Q: What does r²SCAN+D4 give for F10O4W3 (P1, no. 1)?
A: The volume per atom is 15 Å^3/atom.

Task: estimate the DFT (r2SCAN) result for Fe3Ni (P42/mmc).
Answer: volume per atom 12 Å^3/atom

Task: estimate the r²SCAN+rVV10 result for As2Be4CaSi (R-3m, no. 166).
Answer: volume per atom 15 Å^3/atom

Q: What does DFT (r2SCAN) give for CoMnN2 (Pna21)?
A: The volume per atom is 10 Å^3/atom.

Task: estimate the DFT (r2SCAN) result for GdCuZnP2 (P3m1).
Answer: volume per atom 18 Å^3/atom

Q: What does hybrid DFT (HSE06) give for Sr2HfSnN4 (P2/m)?
A: The volume per atom is 14 Å^3/atom.

Task: estimate the DFT (PBE) result for AsCr (P63/mmc, no. 194).
Answer: volume per atom 16 Å^3/atom
Experimentally, AsCr (Pnma) has a volume of 15.57 Å³/atom (diffraction).

Task: estimate the r²SCAN+rVV10 result for KOH·H2O (Cmc21).
Answer: volume per atom 10 Å^3/atom

Task: estimate the DFT (PBE) result for Cs2GdI6Li (R-3m, no. 166).
Answer: volume per atom 45 Å^3/atom

Task: estimate the DFT (PBE) result for HfIrSn (P-62c, no. 190).
Answer: volume per atom 19 Å^3/atom

Q: What does DFT (r2SCAN) give for CdCu2 Laves phase (P63/mmc, no. 194)?
A: The volume per atom is 14 Å^3/atom.

Q: What does DFT (r2SCAN) give for CaIn2Mg2N4 (P-3m1, no. 164)?
A: The volume per atom is 14 Å^3/atom.

Q: What does DFT (r2SCAN) give for HgMo2SbTi4 (Pmmm, no. 47)?
A: The volume per atom is 17 Å^3/atom.

Task: estimate the r²SCAN+U+rVV10 result for Br2Mn (P42/nmc, no. 137).
Answer: volume per atom 31 Å^3/atom

Q: What does r²SCAN+rVV10 give for Eu2O7Pt2 (Fd-3m, no. 227)?
A: The volume per atom is 12 Å^3/atom.

Q: What does DFT (r2SCAN) give for CaCu5-type Co5Th?
A: The volume per atom is 14 Å^3/atom.
In experiments on Co5Th (P6/mmm), the volume is 14.43 Å³/atom (diffraction).

Task: estimate the DFT (r2SCAN) result for scheelite-type KO4Os.
Answer: volume per atom 17 Å^3/atom

Task: estimate the DFT (r2SCAN) result for CoIr2Pd2 (R-3m, no. 166).
Answer: volume per atom 14 Å^3/atom

Q: What does DFT (r2SCAN) give for Cu2LiNaO2 (Imm2, no. 44)?
A: The volume per atom is 13 Å^3/atom.

Task: estimate the DFT (r2SCAN) result for O4ThU (I4/mcm, no. 140).
Answer: volume per atom 14 Å^3/atom

Q: What does DFT (r2SCAN) give for O6TiU2 (P2/c, no. 13)?
A: The volume per atom is 13 Å^3/atom.

Q: What does r²SCAN0 give for TlB2F7 (C2)?
A: The volume per atom is 15 Å^3/atom.

Q: What does DFT (r2SCAN) give for MnNiSe2 (C2, no. 5)?
A: The volume per atom is 22 Å^3/atom.

Q: What does DFT (r2SCAN) give for OsSiZr (P-62m, no. 189)?
A: The volume per atom is 16 Å^3/atom.